Si<sub>3</sub>CSn<sub>2</sub> (#44) by GGA-PBEsol -> lattice constant a 3.727 angstrom, cell length b 11.79 angstrom, lattice constant c 5.492 angstrom, volumetric mass density 4.594 g/cm^3, average nearest-neighbor distance ⟨d<sub>NN</sub>⟩ 2.205 angstrom, closest atom–atom distance 2.067 angstrom
HgCdSTe (P-4m2), neutral Te vacancy (next to 4 Hg), 32-atom cell by HSEsol -> calculated maximum bandgap in the neighbourhood of the Fermi energy 1.114 eV, calculated electronic gap between occupied and empty levels 1.114 eV
ZrSn<sub>2</sub>S<sub>6</sub>, sheet by PET-MAD-S 1.6+D3(BJ) (machine-learned potential) -> average in-plane Young's modulus of the sheet 63.48 N/m
hexagonal WO<sub>3</sub> (#191) by GGA-PBE -> bulk elastic modulus 178 GPa [measured: WO3 (P21/c): bulk modulus 27 GPa]
BiSb<sub>3</sub>SeTe<sub>5</sub> (#8), sheet, 1 layer by PBE+D3(BJ) -> cleavage energy 0.45 J/m2
MnFe<sub>5</sub> (#12), (100) slab, 6.8 Å film by GGA-PBEsol -> electron work function 4.34 eV
Heusler MnRh<sub>2</sub>Ge, (110) slab, 8.5 Å film by GGA-PBE -> average DOS within approximately ±0.2 eV of the Fermi level 0.585 states/eV per atom, spin polarization near E<sub>F</sub> 25.89 %, largest atomic spin magnetic moment 3.828 μB
wurtzite GaAs by PW91 -> average volume per atom 23.9 Å3/atom [measured: GaAs (F-43m): volume 22.59 Å³/atom (diffraction)]
MgGeP<sub>2</sub> (#122), (110) slab, 6.1 Å film by r²SCAN -> E<sub>surf</sub> 0.84 J/m2
TaWN<sub>2</sub> (#187), (11-20) slab, 8.7 Å film by rev-vdW-DF2 (remark: doubtful: it includes the strain energy of another functional's geometry) -> E<sub>surf</sub> 2.51 J/m2
HfSn2GeO8 (P2/m) by GGA-PBE -> directional harmonic mean hole mass ⟨1/m<sub>h</sub>*⟩⁻¹ 1.772 mₑ
delafossite PdCoO<sub>2</sub> (#166) by GGA-PBEsol -> average volume per atom 10.1 Å3/atom
Sn<sub>2</sub>Si<sub>5</sub>C (#111) by GGA-PBE -> average volume per atom 20.6 Å3/atom
ordered Ga<sub>1.5</sub>Al<sub>0.25</sub>In<sub>0.25</sub>O<sub>3</sub> (#1) by GGA-PBEsol -> directional harmonic mean hole mass ⟨1/m<sub>h</sub>*⟩⁻¹ 3.645 mₑ
NbSi<sub>3</sub>C<sub>4</sub> (#156), Ta-for-Nb substitution (Ta<sub>Nb</sub>), 1 in 4 by r2SCAN+rVV10 -> average DOS within approximately ±0.4 eV of the Fermi level 0.216 states/eV per atom
TiV3Co2Pd2Si4 (Pm) by SevenNet-l3i5 (machine-learned potential) -> average volume per atom 13.3 Å3/atom
ordered Al<sub>0.5</sub>Ga<sub>1.5</sub>NP (#156), neutral P vacancy (V<sub>P</sub>) (next to 3 Al and 1 Ga), under +2.4% of biaxial strain in the (0001) plane, 32-atom cell, from the pure elements by GGA-PBEsol -> formation enthalpy 2.54 eV
ScNbGa<sub>2</sub>, (110) film, about 8 Å thick, with Ti for the outermost Nb by WC -> average DOS within approximately ±0.2 eV of the Fermi level 0.928 states/eV per atom
GaSb (I-4m2), (100) surface, 13.9 Å film by GGA-PBE -> average nearest-neighbor distance ⟨d<sub>NN</sub>⟩ 2.840 angstrom, slab thickness between the outermost nuclei 11.30 angstrom, closest atom–atom distance 2.790 angstrom
C14 Laves phase MgZn<sub>2</sub>, (10-10) slab, 8.9 Å film by DFT-LDA (remark: doubtful) -> average DOS within approximately ±0.2 eV of the Fermi level 0.301 states/eV per atom
La2YLuO6 (P3m1) by MACE-MPA-0+D3(BJ) (machine-learned potential) -> average volume per atom 14.6 Å3/atom
MgGeAs2 (Pna21), (010) surface, 8.4 Å film by SCAN -> calculated E<sub>g</sub> 1.26 eV
Fe<sub>2</sub>Mn (#164), (0001) slab, 6.0 Å film by RPBE (remark: not the ground state; doubtful) -> net spin moment 0.61 μB per atom
Cd<sub>2</sub>PI (#156), (11-20) slab, 6.5 Å film by GGA-PBEsol -> electron affinity (EA) 3.86 eV